First-principles data

monoclinic ordered ZnSe0.5Te0.5 [Pm], neutral V_Zn (site 1 of 6), 24-site supercell
functional: LDA
remark: doubtful: the moment doesn't fit the electron count, so bands are partly filled on this k-mesh
total spin magnetic moment of the cell: 0.651 μ_B
maximum local spin moment: 0.156 μ_B

Nb5Ge3 [Fmmm], neutral Ge vacancy (10-fold site), 32-atom cell
functional: LDA
DOS within ~0.4 eV of EF: 0.483 states/eV per atom

rhombohedral AlBAs2 [R3m], (11-20) facet, 3.7 Å thin film
functional: PBE
average nearest-neighbor distance ⟨dNN⟩: 2.110 Å
slab thickness d between the centres of the outermost atoms: 2.687 Å
smallest interatomic separation: 1.988 Å

MgTa2O6 [P42/mnm], (100) surface, 9.5 Å film
functional: revTPSS
CBM depth below vacuum: 4.6 eV

PbPTe3 [R-3], sheet, 2 layers
functional: r2SCAN+rVV10
cleaving energy: 0.3 J m⁻²

hexagonal molybdenum phosphide
functional: PBEsol
volume: 14 Å^3/atom
measured: volume 14.35 Å³/atom (diffraction)

HfSiO4 [Cmmm], (010) surface, 9.8 Å film
functional: r²SCAN
E_surf: 1.7 J m⁻²

BiTeCl [P63mc], neutral Cl vacancy, under +1.6% of biaxial strain in the (0001) plane (on the ordered crystal's own axes), 24-atom cell
functional: HSE06
calculated occupied-unoccupied gap: 0.000 eV